Calculated properties

Within PET-OMAD-S (machine-learned potential), ZrSnGeSi$_{3}$N$_{8}$ (space group R3m) (+2.4% axial strain in the [0001] direction) is found to have an atomic volume of 10.4 Å^3/atom.
KRuO$_{4}$ (potassium perruthenate) (space group I4$_{1}$/a) ((110)-plane biaxial strain: +3%) was studied in PBEsol, where its maximum local spin moment equals 0.358 μB and its average in-plane stress (tensile positive) equals 1.069 GPa. In the lab, unstrained KRuO4 (I41/a) shows an ordered moment of 0.57 μB (for Ru, 3.5 K, neutron powder diffraction).
Within EAM (force field), hexagonal Mg$_{2}$Ni (at 20 GPa) (remark: doubtful: it relaxed to a cell whose proportions differ from the given one's by over 8%) is found to have an atomic volume of 15.9 Å^3/atom. Experiment gives Mg2Ni (P6222) at ambient pressure a volume of 17.25 Å³/atom (diffraction).
ordered NiGe$_{0.125}$Si$_{0.875}$ (space group Pm) (+3.6% axial strain in the [001] direction) was studied in LDA, where its D(E) averaged from about 0.4 eV below to about 0.4 eV above E$_{F}$ equals 0.323 states/eV per atom.
Se (selenium) (space group Pm$\bar{3}$m) was studied in PBE+D3(BJ), where its density equals 6.021 g/cc, its average nearest-neighbour interatomic distance equals 2.793 Å, its unit-cell edge length a equals 2.793 Å and its shortest Se nearest-neighbor distance equals 2.793 Å. Experimentally, Se (hexagonal (metallic), P3121) has a density of 4.79 g/cm³.
Within rVV10, C (carbon) (space group R$\bar{3}$m) (+0.5% axial strain in the [11$\bar{2}$0] direction) (remark: without LO-TO splitting) is found to have a highest optical phonon frequency at Γ of 1555 cm⁻¹. In experiments on unstrained C (diamond, Fd-3m), the highest zone-centre phonon is 1332 cm⁻¹ (single crystal, T2g, Raman).
Hf$_{3}$Sn$_{3}$N$_{8}$ (space group P$\bar{6}$) was studied in PBE, where its single-crystal elastic constant C33 equals 241.0 GPa and its single-crystal elastic constant C44 equals 31.26 GPa.
A sheet of BiInSb4Te9 was studied in PBEsol, where its CBM effective mass equals 0.51 m₀.